At the PBEsol level, rhombohedral Sc$_4$CdCu$_2$Zn [R$\bar{3}$m] (+1.5% (0001) biaxial strain, out-of-plane dimension fixed) shows a computed band gap of 0.0 eV.

According to r2SCAN, Ba2GaSb2 [Cmc21] has a computed band gap of 0.0 eV.

At the AM05 level, orthorhombic SbNO [I2$_1$2$_1$2$_1$] (-4.5% strain applied along the [001] axis) shows a computed band gap of 1.3 eV.

According to HSE06, orthorhombic Pt$_2$B [Pnnm] has a computed band gap of 0.0 eV.

At the HSE06+D3 level, monoclinic Cl [C2/m] shows a computed band gap of 3.8 eV.

According to LDA, triclinic Ru$_2$P$_2$SeS [P$\bar{1}$] (P$\bar{1}$-type order, 36% pairs of dissimilar atoms) has a computed band gap of 0.5 eV.

At the HISS level, hexagonal TiMoMgC [P6$_3$mc] shows a computed band gap of 0.0 eV.

At the vdW-DF3-opt2 level, monoclinic Au$_9$Zn$_2$ [C2/m] shows a computed band gap of 0.0 eV.

At the HISS level, orthorhombic Pd$_4$NiAuSn$_2$ [Pmmm] (constrained to the Pd$_4$NiCuSn$_2$ lattice) shows a computed band gap of 0.0 eV.

According to HSE06, orthorhombic ScGe$_2$ [Cmcm] (shear strain of +3.38% between the [100] and [001] directions) has a computed band gap of 0.0 eV. Experimentally, unstrained ScGe2 (Cmcm) has a band gap of 0 eV (a metal, no gap).

According to PBEsol, rhombohedral Ti$_5$Ga$_2$N$_3$ [R$\bar{3}$m] has a computed band gap of 0.0 eV.

According to HISS, rhombohedral Mg$_2$Pb$_5$S$_5$Se$_2$ [R3m] has a computed band gap of 0.7 eV.